DFT results

| Crystal | Symmetry | Functional | Result | experiment |
|---|---|---|---|---|
| TmPtIn | #189 | r²SCAN | K_0 116 GPa | - |
| KBiP₂S₆ | #4 | r²SCAN | ⟨q_Bader⟩(K) 0.85 e; ⟨q_Bader⟩(Bi) 1.44 e; ⟨q_Bader⟩(P) 1.37 e; ⟨q_Bader⟩(S) -0.84 e | - |
| KMo₂O₂Cl₇ | #15 | r²SCAN+U+rVV10 | 46 component of the elastic stiffness tensor in Voigt notation -1.0 GPa | - |
| Mn₂CuAl₃ | #123 | r²SCAN | average volume per atom 14 Å³ per atom | - |
| Ba₆MgIn₃ | #11 | r²SCAN | average volume per atom 42 Å³ per atom | - |
| Sr₂PdAu₂ | #12 | r²SCAN | ε_2 at 0.5 eV excluding the intraband (Drude) term 48; ε_2 at 0.75 eV excluding the intraband (Drude) term 32; ε_2 at 1 eV excluding the intraband (Drude) term 17; ε_2 at 1.25 eV excluding the intraband (Drude) term 11; ε_2 at 1.5 eV excluding the intraband (Drude) term 12; ε_2 at 2 eV excluding the intraband (Drude) term 9.9 | - |
| Sr2Pt2ZnAl | Ibam | r²SCAN | average volume per atom 23 Å³ per atom | - |
| Y₃Ni₇Rh₂ | #166 | r²SCAN | yttrium 4d density of states at the Fermi energy per eV per yttrium atom 0.44; nickel 3d density of states at the Fermi energy per eV per nickel atom 0.72; rhodium 4d density of states at the Fermi energy per eV per rhodium atom 1.46 | - |
| SrPb₂HgF₈ | #47 | HSE | calculated direct band gap 3.98 eV; calculated SOC-corrected band gap 3.88 eV; calculated min. direct gap (incl. SOC) 3.90 eV | - |
| zirconium dioxide (ZrO₂) | #62 | r²SCAN | average volume per atom 12 Å³ per atom | ZrO2 (P21/c): volume 11.88 Å³/atom (diffraction) |
| NaAg₂Cd₄ | #139 | r²SCAN | ε_2 at 0.5 eV excluding the intraband (Drude) term 131; ε_2 at 0.75 eV excluding the intraband (Drude) term 57; ε_2 at 1 eV excluding the intraband (Drude) term 46; ε_2 at 1.25 eV excluding the intraband (Drude) term 29; ε_2 at 1.5 eV excluding the intraband (Drude) term 16; ε_2 at 2 eV excluding the intraband (Drude) term 11 | - |
| Ac2ONI | I-4m2 | r²SCAN with spin–orbit coupling | valence-band spin splitting 47 meV; magnitude of the conduction-band spin splitting 0.00 meV | - |